{"formula": "rock salt ZnO", "sg": "No. 225", "xc": "LDA", "average volume per atom [A^3/atom]": 9.3, "lab value": "ZnO (P63mc): volume = 11.90 Å³/atom (293 K, diffraction)"}
{"formula": "Li2BaSrAs2", "sg": "No. 164", "xc": "SevenNet-l3i5 (machine-learned potential)", "average volume per atom [A^3/atom]": 25.9}
{"formula": "LaNiAl2", "sg": "Cmcm", "xc": "r2SCAN+rVV10", "average volume per atom [A^3/atom]": 19.7}
{"formula": "Li2ZnGeS4", "sg": "I-42m", "xc": "PET-MAD-S 1.6 (machine-learned potential)", "average volume per atom [A^3/atom]": 19.7, "lab value": "Li2ZnGeS4 (Pc): volume = 19.84 Å³/atom (296 K, diffraction)"}
{"formula": "Ta5In3", "sg": "No. 65", "xc": "HSE06", "average volume per atom [A^3/atom]": 19.0}
{"formula": "Cu2ZnHfS4", "sg": "I-42m", "xc": "PBEsol+U", "average volume per atom [A^3/atom]": 19.1}
{"formula": "Mo6B2Ge", "sg": "No. 149", "xc": "HSE06", "average volume per atom [A^3/atom]": 14.8}
{"formula": "SrGaP", "sg": "P4/nmm", "xc": "r2SCAN", "average volume per atom [A^3/atom]": 27.2}
{"formula": "Ge2STe", "sg": "No. 8", "case": "-1% biaxial strain parallel to (001)", "xc": "PET-MAD-S 1.6 (machine-learned potential)", "remark": "doubtful: it relaxed to a cell whose proportions differ from the given one's by over 8%", "average volume per atom [A^3/atom]": 24.6}
{"formula": "quaternary Heusler MnCoNiSn", "case": "+0.5% biaxial strain parallel to (001)", "xc": "PBEsol", "average volume per atom [A^3/atom]": 13.1}
{"formula": "Ca2ZrSnN4", "sg": "No. 10", "case": "under an applied pressure of 6 GPa", "xc": "r2SCAN", "average volume per atom [A^3/atom]": 12.8}
{"formula": "Pd4PtAg4", "sg": "No. 139", "case": "uniaxial strain ε = -1% along [001]", "xc": "PBEsol", "average volume per atom [A^3/atom]": 15.4}